In$_8$TeS$_2$Se$_5$ (Pm) by MACE-MPA-0+D3(BJ) (machine-learned potential) -> average volume per atom 29.9 Å³/atom
BaIrAl2In2 (Pmc21) by hybrid DFT (HSE06) -> average volume per atom 23.4 Å³/atom
NbRh3 (Pm-3m) by DFT-PBEsol -> average volume per atom 14.2 Å³/atom [measured: volume = 14.34 Å³/atom (diffraction)]
HgZn4Te5 (R3m) by PET-OMAD-S (machine-learned potential) -> average volume per atom 29.3 Å³/atom
RuO2 (P42/mnm) by MACE-MPA-0 (machine-learned potential) -> average volume per atom 11.0 Å³/atom [measured: volume = 10.46 Å³/atom (diffraction)]
FeCo5 (P4/mmm) by MACE-MPA-0 (machine-learned potential) -> average volume per atom 11.1 Å³/atom
MnVB6 (Cm) by HSEsol -> average volume per atom 7.4 Å³/atom
Mn$_3$Pt (Pm$\bar{3}$m) by CHGNet 0.3.0 (machine-learned potential) -> average volume per atom 12.1 Å³/atom
potassium peroxide (KO) (Cmce) by MACE-MPA-0+D3(BJ) (machine-learned potential) -> average volume per atom 19.2 Å³/atom [measured: volume = 19.10 Å³/atom (diffraction)]
In$_4$Al$_2$AsSb$_5$ (C2) by hybrid DFT (HSE06) -> average volume per atom 31.7 Å³/atom
TiCu$_2$ (Cmcm) by PET-OMAD-S (machine-learned potential) -> average volume per atom 12.8 Å³/atom
CsO$_4$Br (I4$_1$/amd) by SevenNet-l3i5 (machine-learned potential) -> average volume per atom 22.0 Å³/atom [measured: volume = 20.42 Å³/atom (diffraction)]
Ag$_4$Al$_5$ (I4/mmm) by DFT (r2SCAN) -> average volume per atom 16.5 Å³/atom
FrCs$_2$NbO$_4$ (I$\bar{4}$2m) by PET-MAD-S 1.6 (machine-learned potential) -> average volume per atom 26.3 Å³/atom
YPTe (P2$_1$/m) by DFT-PBEsol -> average volume per atom 23.1 Å³/atom
L12 Au$_3$Cu by PET-OMat-S (machine-learned potential) -> average volume per atom 16.5 Å³/atom [measured: volume = 17.07 Å³/atom (diffraction)]
ScTi$_3$Ni$_8$ (R3m) by DFT-PBEsol -> average volume per atom 12.4 Å³/atom
Ir2CoPtGe4Si4 (P2/m) by DFT (r2SCAN) -> average volume per atom 15.7 Å³/atom
Cr$_2$Al$_3$ (P4$_1$32) by SevenNet-0 (machine-learned potential) -> average volume per atom 14.0 Å³/atom
NbPd$_2$ (I4/mmm) by r2SCAN+rVV10 -> average volume per atom 15.7 Å³/atom
BaAs3 (C2/m) by DFT (r2SCAN) -> average volume per atom 28.4 Å³/atom
Cu2Al2STe3 (C2) by DFT-PBEsol -> average volume per atom 24.4 Å³/atom
Cu6Zn5Al (Cmmm) by PET-MAD-S 1.6 (machine-learned potential) -> average volume per atom 12.5 Å³/atom
calcium fluoride (CaF$_2$) (P4$_2$/mnm) by DFT (r2SCAN) -> average volume per atom 15.8 Å³/atom [measured: CaF2 (Fm-3m): volume = 13.59 Å³/atom (diffraction)]
IrAsSe (P2$_1$3) by MS2 -> average volume per atom 17.4 Å³/atom
Y$_3$PS$_2$ (P$\bar{3}$m1) by PET-OMat-S (machine-learned potential) -> average volume per atom 21.7 Å³/atom
V$_2$Co$_2$SiGe (P$\bar{4}$m2) by DFT-PBEsol -> average volume per atom 13.1 Å³/atom
Pd$_3$PtGe$_2$ (C2/c) by DFT-PBEsol (remark: doubtful: it relaxed to a cell whose proportions differ from the given one's by over 8%) -> average volume per atom 15.4 Å³/atom
In$_{12}$C$_2$P$_3$N (P1) by DFT-PBEsol -> average volume per atom 20.1 Å³/atom
IrCu$_2$ (P$\bar{3}$m1) by PET-OMat-S (machine-learned potential) -> average volume per atom 13.0 Å³/atom
KNa$_2$Pb$_2$Cl$_8$ (P$\bar{1}$) by DFT-PBEsol (remark: doubtful: it relaxed to a cell whose proportions differ from the given one's by over 8%) -> average volume per atom 30.4 Å³/atom
BeCdSnSiP4 (I-4) by PET-OMat-S+D3(BJ) (machine-learned potential) -> average volume per atom 20.3 Å³/atom